DFT results

Within DFT-r2SCAN, Ba2CuAu (R3m) is found to have a volume per atom of 38.3 Å³ per atom.
tetragonal ZrRuPdGa (I-4m2, No. 119) was studied in rSCAN, where its volume per atom equals 15.8 Å³ per atom.
AlHf4N4 (I4/m) was studied in DFT-PBEsol, where its volume per atom equals 12.1 Å³ per atom.
trigonal BaSn$_{2}$Te$_{3}$ (P-3m1, No. 164) was studied in DFT-HSE06, where its volume per atom equals 36.0 Å³ per atom.
Within DFT-r2SCAN, rhombohedral As1 Cu3 K1 P1 Rb2 (R3m, #160) is found to have a volume per atom of 26.0 Å³ per atom.
Within PET-MAD-S 1.6 (machine-learned potential), ScHfAg (P21/m) is found to have a volume per atom of 20.7 Å³ per atom.
rhombohedral Ni$_{3}$Si$_{2}$ (R-3m, No. 166) was studied in optPBE-vdW, where its volume per atom equals 12.5 Å³ per atom.
Within DFT-PBEsol, hexagonal Zr$_{3}$CoPtNiAl$_{3}$ (P-6, No. 174) is found to have a volume per atom of 16.1 Å³ per atom.
YPt2Ga3 (P6/mmm) was studied in DFT-PBEsol, where its volume per atom equals 17.2 Å³ per atom.
Within DFT-PBEsol, monoclinic Sc$_{4}$PAsBi$_{2}$ (P2/m, No. 10) is found to have a volume per atom of 22.3 Å³ per atom.
Within r²SCAN+SOC, monoclinic Zn$_{2}$Sn$_{2}$P$_{3}$Sb (C2, No. 5) is found to have a volume per atom of 24.6 Å³ per atom.
Within DFT-PBEsol, trigonal Ag$_{2}$AuSn$_{2}$ (P3m1, No. 156) is found to have a volume per atom of 21.4 Å³ per atom.
trigonal GaAlNAs (P3m1, No. 156) (9 GPa) was studied in DFT (LDA), where its volume per atom equals 14.9 Å³ per atom.
orthorhombic In$_{7}$N$_{3}$As$_{3}$Sb (Imm2, No. 44) was studied in HSEsol, where its volume per atom equals 22.1 Å³ per atom.
Within DFT-PBEsol, monoclinic Cd$_{5}$S$_{4}$Se (Cm, No. 8) (+3% uniaxial deformation along [010]) is found to have a volume per atom of 25.5 Å³ per atom.
Experimentally, unstrained Cu2CdSiS4 (Pmn21) has a volume of 19.24 Å³/atom (diffraction). wurtzite-stannite Cu$_{2}$CdSiS$_{4}$ (+0.75% uniaxial deformation along [010]) was studied in DFT-PBEsol, where its volume per atom equals 18.7 Å³ per atom.
Within DFT-HSE06, RaSrMgMoO6 (F-43m) is found to have a volume per atom of 13.1 Å³ per atom.
In the lab, unstrained TiS2 (P-3m1) shows a volume of 18.96 Å³/atom (diffraction). 1T-TiS2 (P-3m1) (-1% uniaxial strain along [11-20]) was studied in r²SCAN+rVV10, where its volume per atom equals 19.1 Å³ per atom.
tetragonal ZnCd$_{4}$In$_{2}$S$_{8}$ (I-4m2, No. 119) was studied in DFT-PBEsol, where its volume per atom equals 24.0 Å³ per atom.
Within DFT-r2SCAN, trigonal CaSnF$_{6}$ (P312, No. 149) is found to have a volume per atom of 15.2 Å³ per atom.
Cs2LiInF6 (P-3m1) was studied in DFT-HSE06, where its volume per atom equals 19.1 Å³ per atom.
rhombohedral Pt$_{3}$O$_{8}$ (R-3, No. 148) was studied in DFT (LDA), where its volume per atom equals 10.3 Å³ per atom.
pseudobrookite-type Al$_{2}$TiO$_{5}$ (+2.4% uniaxial deformation along [010]) was studied in DFT-PBEsol, where its volume per atom equals 10.3 Å³ per atom.
Sr2PtH4 (I4/mmm) was studied in r²SCAN+D3(BJ), where its volume per atom equals 14.3 Å³ per atom.